Benchmark for Tm(OH)2Cl (P21/m)

Volume
- calculated, vdW-DF-cx: 11.25 Å³/atom
- calculated, PBE: 11.94 Å³/atom
- calculated, r2SCAN+rVV10: 11.22 Å³/atom
- calculated, optB86b-vdW: 11.4 Å³/atom
- lab: 11.73 Å³/atom (140 K, diffraction)